Calculated properties

According to B3LYP, cubic Rb2S has a calculated widest DOS gap near the Fermi level E_F of 3.366 eV and a calculated energy of the lowest unoccupied state relative to the highest occupied state of 3.366 eV.
According to PBE+D3(BJ), arsenic at the sulfur position (site 3 of 4) in ordered W0.25Mo0.75S2 (space group No. 25) (1 out of 16) has a calculated widest DOS gap near the Fermi level E_F of 0.493 eV and a calculated energy of the lowest unoccupied state relative to the highest occupied state of 0.000 eV.
According to GGA-PBE, fluorine at the oxygen position in YAuO2 (space group No. 194) (biaxial ε_∥ = -1.5% on (0001), doping level 1/16) has a calculated widest DOS gap near the Fermi level E_F of 1.328 eV and a calculated energy of the lowest unoccupied state relative to the highest occupied state of 0.020 eV.
According to DFT-LDA, phosphorus at the sulfur position (site 3 of 6) in Cd5ZnS6 (space group No. 156) (1 out of 18) has a calculated widest DOS gap near the Fermi level E_F of 0.670 eV and a calculated energy of the lowest unoccupied state relative to the highest occupied state of 0.000 eV.
At the HSE06@PBE level, ordered Cd0.25Hg0.75I2 (space group No. 111) shows a calculated widest DOS gap near the Fermi level E_F of 2.211 eV and a calculated energy of the lowest unoccupied state relative to the highest occupied state of 2.211 eV.
At the r2SCANh level, ordered Sc0.5In0.5N (space group No. 166) shows a calculated widest DOS gap near the Fermi level E_F of 3.030 eV and a calculated energy of the lowest unoccupied state relative to the highest occupied state of 3.030 eV.
At the GGA-PBE level, Zn substituting for Ga in CuPt-ordered InGaP2 (space group R3m) (25% Zn) shows a calculated widest DOS gap near the Fermi level E_F of 0.661 eV and a calculated energy of the lowest unoccupied state relative to the highest occupied state of 0.000 eV. Measurements on undoped Ga0.5In0.5P (CuPt-ordered, R3m) find a band gap of 1.85 eV (298 K, ordered alloy, smallest gap observed).
At the GGA-PBE level, Ba2ZrSnO6 (space group No. 123) shows a calculated widest DOS gap near the Fermi level E_F of 3.208 eV and a calculated energy of the lowest unoccupied state relative to the highest occupied state of 3.208 eV. Experiment gives BaZr0.5Sn0.5O3 (alloy, Pm-3m) a band gap of 4.2 eV (UV-vis diffuse reflectance at room temperature).
According to HSE06 hybrid DFT, monoclinic NaOH has a calculated widest DOS gap near the Fermi level E_F of 4.839 eV and a calculated energy of the lowest unoccupied state relative to the highest occupied state of 4.839 eV.
According to HSE06 hybrid DFT, nitrogen at the oxygen position (next to 2 Mg and 4 Zn) in Mg2ZnO3 (space group No. 139) (6.67% N doping, +0.75% biaxial strain in the (001) plane) (remark: doubtful: a missing or small moment may come from starting with too little spin, or none) has a calculated widest DOS gap near the Fermi level E_F of 3.656 eV, a calculated energy of the lowest unoccupied state relative to the highest occupied state of 0.000 eV, a total spin moment per cell of 0.000 Bohr magnetons and a maximum site-projected spin moment of 0.000 Bohr magnetons.
At the PBE+D3 level, Au substituting for Mg in MgSiN2 (space group R-3m) (1 in 7) shows a calculated widest DOS gap near the Fermi level E_F of 2.408 eV and a calculated energy of the lowest unoccupied state relative to the highest occupied state of 0.000 eV. Experimentally, undoped MgSiN2 (wurtzite-type superstructure, orthorhombic, Pna21) has a band gap of 5.6 eV (powder, X-ray absorption and emission spectroscopy).
At the HSE06@PBE level, a neutral missing selenium atom (site 2 of 5) in Ga8Te2Se5S (space group No. 6) (cell size N_atoms = 32) shows a calculated widest DOS gap near the Fermi level E_F of 0.623 eV and a calculated energy of the lowest unoccupied state relative to the highest occupied state of 0.623 eV.
At the r2SCAN meta-GGA level, indium at the zinc position (next to 4 S) in ordered ZnS0.5Se0.5 (space group No. 115) (1 out of 16) shows a calculated widest DOS gap near the Fermi level E_F of 1.803 eV and a calculated energy of the lowest unoccupied state relative to the highest occupied state of 0.000 eV.
According to B3LYP, tungsten at the niobium position in InNbO4 (space group No. 13) (1 out of 4) has a calculated widest DOS gap near the Fermi level E_F of 3.218 eV, a calculated energy of the lowest unoccupied state relative to the highest occupied state of 1.553 eV, a total spin moment per cell of 1 Bohr magnetons and a maximum site-projected spin moment of 0.796 Bohr magnetons.
At the r2SCAN meta-GGA level, Zn3S2Se (space group R3m) shows a calculated widest DOS gap near the Fermi level E_F of 2.123 eV and a calculated energy of the lowest unoccupied state relative to the highest occupied state of 2.123 eV.
According to GGA-PBEsol, wurtzite GeC has a calculated widest DOS gap near the Fermi level E_F of 2.234 eV and a calculated energy of the lowest unoccupied state relative to the highest occupied state of 2.234 eV.
At the PBE+D3(BJ) level, a neutral missing selenium atom (next to 3 Mo) in ordered W0.5Mo0.5Se2 (space group No. 187) ((0001)-oriented, in-plane biaxial strain of -1.6%, supercell size 24 atoms) shows a calculated widest DOS gap near the Fermi level E_F of 0.325 eV and a calculated energy of the lowest unoccupied state relative to the highest occupied state of 0.325 eV. Experiment gives W0.5Mo0.5Se2 (monolayer, P63/mmc) an optical gap of 1.63 eV (monolayer, 12 K, photoluminescence).
At the HSEsol level, a neutral Si vacancy (site 1 of 2) in YSi2TaO8 (space group I-4m2) (36-atom cell) shows a calculated widest DOS gap near the Fermi level E_F of 3.636 eV and a calculated energy of the lowest unoccupied state relative to the highest occupied state of 3.636 eV.
According to GGA-PBE, selenium at the tellurium position in ordered Cd0.75Hg0.25Te (space group No. 215) (1 out of 16) has a calculated widest DOS gap near the Fermi level E_F of 0.449 eV and a calculated energy of the lowest unoccupied state relative to the highest occupied state of 0.449 eV. Experimentally, Cd0.75Hg0.25Te (alloy, F-43m) has an optical gap of 1.03 eV (film, electrodeposited, annealed at 300 C, optical absorption).
According to GGA-PBEsol, In substituting for Ge in Ge2SiN4 (space group I-42d) (12.5% In) has a calculated widest DOS gap near the Fermi level E_F of 2.099 eV and a calculated energy of the lowest unoccupied state relative to the highest occupied state of 0.000 eV.
According to HSE06@PBE, selenium at the iodine position in Ba2OI2 (space group No. 72) (dopant: Se, 25%) has a calculated widest DOS gap near the Fermi level E_F of 2.454 eV, a calculated energy of the lowest unoccupied state relative to the highest occupied state of 1.135 eV, a total spin moment per cell of 1 Bohr magnetons and a maximum site-projected spin moment of 0.307 Bohr magnetons.
At the PBE0 level, Se substituting for Br (site 1 of 2) in Li3Cl2Br (space group P3m1) (12.5% Se) shows a calculated widest DOS gap near the Fermi level E_F of 4.242 eV, a calculated energy of the lowest unoccupied state relative to the highest occupied state of 0.000 eV and a maximum site-projected spin moment of 0.519 Bohr magnetons.
According to r2SCAN+D3(BJ), Cd8S4Se3Te (space group Pm) has a calculated widest DOS gap near the Fermi level E_F of 0.664 eV and a calculated energy of the lowest unoccupied state relative to the highest occupied state of 0.664 eV.
According to HSE06@PBE, HfSnO4 (space group No. 31) has a calculated widest DOS gap near the Fermi level E_F of 3.775 eV and a calculated energy of the lowest unoccupied state relative to the highest occupied state of 3.775 eV.